Simulation summary

| compound | symmetry | system | method | result | lab value |
|---|---|---|---|---|---|
| TiIr | P4/mmm, #123 | [001] axis strained uniaxially by -0.8% | r2SCAN | a 2.928 angstrom; cell length c 3.460 angstrom; theoretical density 13.44 g/cc; mean nearest-neighbour distance 2.698 angstrom; min. Ir–1NN distance 2.698 angstrom; longest Ir bond length in the first coordination shell 2.928 angstrom | unstrained TiIr (P4/mmm): a = 2.925, c = 3.446 Å (diffraction) |
| Sn3Ge2Si7 | P3m1 | -2% biaxial strain in the (11-20) plane | r2SCAN | a 4.028 angstrom; cell length c 19.60 angstrom; theoretical density 4.146 g/cc; mean nearest-neighbour distance 2.400 angstrom; min. Si–1NN distance 2.311 angstrom; longest Si bond length in the first coordination shell 2.565 angstrom | - |
| Cs<sub>2</sub>NaZnF<sub>6</sub> | Fm-3m, #225 | -1% biaxial strain parallel to (111) | r2SCAN | a 8.664 angstrom; theoretical density 4.783 g/cc; mean nearest-neighbour distance 2.222 angstrom; min. F–1NN distance 1.964 angstrom; longest F bond length in the first coordination shell 1.964 angstrom; relative change in the (111) interplanar spacing 0.732 % | - |
| HfTiZr<sub>2</sub>O<sub>2</sub> | P1, #1 | - | r2SCAN | a 6.010 angstrom; b 6.013 angstrom; cell length c 6.367 angstrom; theoretical density 8.173 g/cc; mean nearest-neighbour distance 2.237 angstrom; min. Zr–1NN distance 2.253 angstrom | - |
| AgC<sub>2</sub>N<sub>3</sub> (silver dicyanamide) | Pnma, #62 | - | r2SCAN | a 16.05 angstrom; b 3.508 angstrom; cell length c 6.199 angstrom; theoretical density 3.311 g/cc; mean nearest-neighbour distance 1.339 angstrom; min. C–1NN distance 1.171 angstrom | a = 16.133, b = 3.612, c = 5.983 Å (diffraction, on the paper's own axes) |
| NbGe<sub>2</sub> (niobium digermanide) | I4/mmm, #139 | - | r2SCAN | a 3.387 angstrom; cell length c 8.506 angstrom; theoretical density 8.106 g/cc; mean nearest-neighbour distance 2.770 angstrom; min. Ge–1NN distance 2.770 angstrom; longest Ge bond length in the first coordination shell 2.861 angstrom | NbGe2 (CrSi2 type, P6222): density 8.295 g/cm³ (X-ray density) |
| HfSn<sub>2</sub>PtSe<sub>8</sub> | P2/m, #10 | - | r2SCAN+D3(BJ) | a 6.178 angstrom; b 7.465 angstrom; cell length c 6.575 angstrom; theoretical density 6.806 g/cc; mean nearest-neighbour distance 2.597 angstrom; ∠(a, c) of the conventional cell 90.35 degrees | - |
| Sn3PbO8 | Pm | +1% biaxial strain in the (001) plane | r2SCAN | a 5.496 angstrom; b 3.410 angstrom; cell length c 7.805 angstrom; theoretical density 7.849 g/cc; mean nearest-neighbour distance 2.119 angstrom; min. Sn–1NN distance 2.095 angstrom | - |